According to PBE0, SnPtS<sub>2</sub>Se<sub>2</sub> (space group C2/m) has a calculated minimum direct energy gap of 2.335 eV. At the MS2 level, Pb<sub>3</sub>SnSTe<sub>3</sub> (space group R3m) shows a calculated minimum direct energy gap of 0.484 eV. According to evGW0@r2SCAN, GaAl<sub>2</sub>As<sub>2</sub>Bi (space group Cm) (at the lattice parameters of GaAl<sub>2</sub>As<sub>2</sub>Sb) has a calculated minimum direct energy gap of 1.369 eV. According to rev-vdW-DF2, 1T-hafnium diselenide (under 1.5 GPa) has a calculated minimum direct energy gap of 1.332 eV. In experiments on HfSe2 (1T, P-3m1) at ambient pressure, the smallest direct gap is 2.02 eV (reflectivity).